{"formula": "monoclinic AlIn2Sc2N5", "sg": "Cm", "xc": "DFT-PBEsol", "average volume per atom [A^3/atom]": 11.2}
{"formula": "Nb3VO8", "sg": "Cmmm", "case": "-2% uniaxial strain along [010]", "xc": "DFT (r2SCAN)", "remark": "not the ground state", "D(E) averaged from about 0.4 eV below to about 0.4 eV above EF [states/eV per atom]": 0.290, "spin polarization near the Fermi level [%]": 66.17, "strain energy per atom [meV/atom]": 5.826, "uniaxial stress σ (positive in tension) [GPa]": -8.126}
{"formula": "orthorhombic ordered Hf0.5Ti0.5O2", "sg": "Pnc2", "case": "-1.2% biaxial strain in the (001) plane", "xc": "DFT-PBE", "remark": "doubtful", "electron band mass [m0]": 2.01}
{"formula": "PbSe", "case": "2D form", "xc": "rVV10", "directionally averaged hole effective mass (harmonic mean) [m0]": 0.134}
{"formula": "rocksalt InN", "xc": "PBE+D4", "average volume per atom [A^3/atom]": 12.9, "measured": "InN (P63mc): volume 15.39 Å³/atom (diffraction)"}
{"formula": "wurtzite CdTe", "sg": "P63mc", "xc": "DFT (LDA)", "average volume per atom [A^3/atom]": 32.5, "measured": "CdTe (F-43m): volume 34.01 Å³/atom (diffraction)"}
{"formula": "rhombohedral MnTe", "sg": "R-3m", "xc": "PBE0", "maximum atom-resolved spin moment [Bohr magnetons]": 4.499, "measured": "MnTe (NiAs type, P63/mmc): ordered moment 5 μB (for Mn)"}
{"formula": "tetragonal NbFeBa2O6", "sg": "P4/mmm", "case": "+1% biaxial strain in the (001) plane", "xc": "DFT-PBEsol", "a-axis lattice constant [angstrom]": 4.034, "lattice constant c [angstrom]": 8.175, "density [g/cm3]": 6.484, "average distance from each atom to its closest neighbor [angstrom]": 2.146, "shortest Nb–neighbor distance in the first coordination shell [angstrom]": 1.954, "distance from Nb to its farthest first-shell neighbor [angstrom]": 2.017}
{"formula": "CaNiGeH", "sg": "P4/nmm", "xc": "DFT (LDA)", "D(E) averaged from about 0.2 eV below to about 0.2 eV above EF [states/eV per atom]": 0.358}
{"formula": "rhombohedral MoW5NbTa", "sg": "R3m", "xc": "DFT-PBEsol", "remark": "doubtful", "D(E) averaged from about 0.2 eV below to about 0.2 eV above EF [states/eV per atom]": 0.378}
{"formula": "hexagonal CdNiCs6O2", "sg": "P-6m2", "xc": "DFT-PBEsol", "net magnetization [μB per atom]": 0.09}
{"formula": "rhombohedral Zr2Hf2CN2", "sg": "R3m", "case": "+1.5% biaxial strain in the (0001) plane", "xc": "DFT-PBEsol", "out-of-plane strain normal to (0001) [%]": -0.917}